Simulation summary

Task: estimate the r2SCAN result for BeZn₃O₄ (space group I4̄2m).
Answer: unit-cell edge length a 4.375 Å, c-axis lattice parameter 8.617 Å, density ρ 5.421 g/cm³ and mean nearest-neighbour distance 1.779 Å

Q: What does r2SCAN give for La₂Pd₂PBiO₂ (space group P4mm) (at 5 GPa)?
A: The unit-cell edge length a is 4.202 Å, the c-axis lattice parameter is 8.459 Å, the density ρ is 8.479 g/cm³, the mean nearest-neighbour distance is 2.413 Å, the minimum distance from La to its nearest neighbors is 2.363 Å and the longest center-to-vertex distance in the La coordination polyhedron is 2.411 Å.

Task: estimate the r2SCAN result for Sc₂GaAlN₄ (space group I4̄).
Answer: unit-cell edge length a 4.699 Å, c-axis lattice parameter 9.161 Å, density ρ 3.984 g/cm³, mean nearest-neighbour distance 1.964 Å, minimum distance from Ga to its nearest neighbors 1.978 Å and longest center-to-vertex distance in the Ga coordination polyhedron 1.978 Å

Q: What does r2SCAN give for BaAlGaTe₄ (space group P4̄2m)?
A: The unit-cell edge length a is 8.627 Å, the c-axis lattice parameter is 6.758 Å, the density ρ is 4.915 g/cm³ and the mean nearest-neighbour distance is 2.781 Å.

Task: estimate the r2SCAN+rVV10 result for WMo2STe3Se2 (space group Cm).
Answer: unit-cell edge length a 17.54 Å, length of lattice vector b 3.395 Å, c-axis lattice parameter 7.208 Å, density ρ 7.524 g/cm³, mean nearest-neighbour distance 2.551 Å and lattice angle β of the conventional cell 102.7 °

Q: What does r2SCAN give for MgZn4SSe4 (space group R3m)?
A: The unit-cell edge length a is 4.000 Å, the c-axis lattice parameter is 49.23 Å, the density ρ is 4.628 g/cm³, the mean nearest-neighbour distance is 2.429 Å, the minimum distance from Zn to its nearest neighbors is 2.331 Å and the longest center-to-vertex distance in the Zn coordination polyhedron is 2.460 Å.

Task: estimate the r2SCAN result for GeSi₂C₂Sn (space group P3m1).
Answer: unit-cell edge length a 3.503 Å, c-axis lattice parameter 8.790 Å, density ρ 4.827 g/cm³, mean nearest-neighbour distance 2.060 Å, minimum distance from Sn to its nearest neighbors 2.163 Å and longest center-to-vertex distance in the Sn coordination polyhedron 2.219 Å

Q: What does PBEsol give for V7Ge (space group Pm-3)?
A: The unit-cell edge length a is 4.706 Å, the density ρ is 6.837 g/cm³ and the mean nearest-neighbour distance is 2.379 Å.

Q: What does r2SCAN give for GaAl₄N₂As₃ (space group I4̄m2)?
A: The unit-cell edge length a is 3.666 Å, the c-axis lattice parameter is 25.07 Å, the density ρ is 4.243 g/cm³ and the mean nearest-neighbour distance is 2.163 Å.

Experiment gives unstrained TaSe2 (3R, R-3m) a = 3.428, c = 19.1 Å (phase reported at Ta excess x 0.03-0.25). Experiment gives unstrained TaSe2 (CdCl2 type, R-3m) a density of 8.593 g/cm³ (powder, X-ray density).
Task: estimate the r2SCAN+D3(BJ) result for TaSe₂ (space group R3̄m) (+1% biaxial strain in the (0001) plane).
Answer: unit-cell edge length a 3.514 Å, c-axis lattice parameter 19.14 Å, density ρ 8.247 g/cm³, mean nearest-neighbour distance 2.596 Å, minimum distance from Se to its nearest neighbors 2.596 Å and longest center-to-vertex distance in the Se coordination polyhedron 2.596 Å

Task: estimate the HSE06+D3 result for ZrTeS4 (space group P2/m).
Answer: unit-cell edge length a 5.989 Å, length of lattice vector b 3.708 Å, c-axis lattice parameter 6.529 Å, density ρ 3.975 g/cm³, mean nearest-neighbour distance 2.575 Å and lattice angle β of the conventional cell 90.54 °

Task: estimate the r2SCAN+D3(BJ) result for WSeTe (space group C2/m).
Answer: unit-cell edge length a 14.97 Å, length of lattice vector b 3.357 Å, c-axis lattice parameter 6.235 Å, density ρ 9.098 g/cm³, mean nearest-neighbour distance 2.613 Å and lattice angle β of the conventional cell 114.6 °

When BaZnSn (P63/mmc) is measured, a = 4.699, c = 9.843 Å (diffraction).
Q: What does r2SCAN give for BaZnSn (space group P6₃/mmc)?
A: The unit-cell edge length a is 4.692 Å, the c-axis lattice parameter is 9.981 Å, the density ρ is 5.611 g/cm³ and the mean nearest-neighbour distance is 3.033 Å.

Q: What does r2SCAN+D3(BJ) give for In₂BiSbS₂ (space group Cm) (-1% uniaxial strain along [010])?
A: The unit-cell edge length a is 12.28 Å, the length of lattice vector b is 3.997 Å, the c-axis lattice parameter is 7.898 Å, the density ρ is 5.811 g/cm³, the mean nearest-neighbour distance is 2.640 Å and the minimum distance from In to its nearest neighbors is 2.553 Å.

Task: estimate the r2SCAN result for NbPt₂ (space group P6/mmm) (at 12 GPa).
Answer: unit-cell edge length a 4.457 Å, c-axis lattice parameter 2.686 Å, density ρ 17.36 g/cm³, mean nearest-neighbour distance 2.611 Å and average Pt-site bond length (11 nearest neighbors) 2.773 Å

Task: estimate the r2SCAN result for Be₃Zn₃SeTe₅ (space group P3m1).
Answer: unit-cell edge length a 4.099 Å, c-axis lattice parameter 20.32 Å, density ρ 5.282 g/cm³ and mean nearest-neighbour distance 2.462 Å

Task: estimate the r2SCAN result for LaCoIrGe₂ (space group I4̄m2).
Answer: unit-cell edge length a 4.110 Å, c-axis lattice parameter 10.63 Å, density ρ 9.898 g/cm³ and mean nearest-neighbour distance 2.577 Å

Q: What does r2SCAN give for In7P5Sb2 (space group R3m)?
A: The unit-cell edge length a is 4.302 Å, the c-axis lattice parameter is 74.13 Å, the density ρ is 5.039 g/cm³ and the mean nearest-neighbour distance is 2.592 Å.

Q: What does r2SCAN give for Zn₄SSe₂Te (space group Amm2)?
A: The unit-cell edge length a is 4.044 Å, the length of lattice vector b is 8.085 Å, the c-axis lattice parameter is 11.42 Å, the density ρ is 5.150 g/cm³ and the mean nearest-neighbour distance is 2.419 Å.

Q: What does r2SCAN give for SrCaGe₂Se₄ (space group P2/m) (-1.2% biaxial strain in the (001) plane)?
A: The unit-cell edge length a is 7.136 Å, the length of lattice vector b is 4.118 Å, the c-axis lattice parameter is 7.297 Å, the density ρ is 4.822 g/cm³, the mean nearest-neighbour distance is 2.889 Å and the minimum distance from Ca to its nearest neighbors is 2.974 Å.

Q: What does r2SCAN+D3(BJ) give for NbSn₃S₈ (space group P3̄m1) (at 1 GPa)?
A: The unit-cell edge length a is 7.281 Å, the c-axis lattice parameter is 5.717 Å, the density ρ is 4.463 g/cm³, the mean nearest-neighbour distance is 2.517 Å, the minimum distance from S to its nearest neighbors is 2.485 Å and the longest center-to-vertex distance in the S coordination polyhedron is 2.575 Å.

Q: What does r2SCAN give for ordered Cs₀.₂₅K₀.₇₅H (space group I4/mmm)?
A: The unit-cell edge length a is 5.916 Å, the c-axis lattice parameter is 11.66 Å, the density ρ is 2.068 g/cm³, the mean nearest-neighbour distance is 2.847 Å, the minimum distance from Cs to its nearest neighbors is 2.958 Å and the longest center-to-vertex distance in the Cs coordination polyhedron is 3.113 Å.

Task: estimate the r2SCAN result for ordered Ga₀.₅Al₀.₅N (space group Pmmn) (-3% biaxial strain in the (100) plane).
Answer: unit-cell edge length a 2.958 Å, length of lattice vector b 4.004 Å, c-axis lattice parameter 5.679 Å, density ρ 6.157 g/cm³, mean nearest-neighbour distance 2.002 Å and minimum distance from N to its nearest neighbors 2.002 Å

As measured, unstrained In2Te (phase not stated) has a density of 6.47 g/cm³.
Task: estimate the r2SCAN result for In₂Te (space group Cmcm) (+1% biaxial strain in the (100) plane).
Answer: unit-cell edge length a 4.370 Å, length of lattice vector b 13.27 Å, c-axis lattice parameter 6.438 Å, density ρ 6.354 g/cm³, mean nearest-neighbour distance 3.075 Å and minimum distance from Te to its nearest neighbors 3.059 Å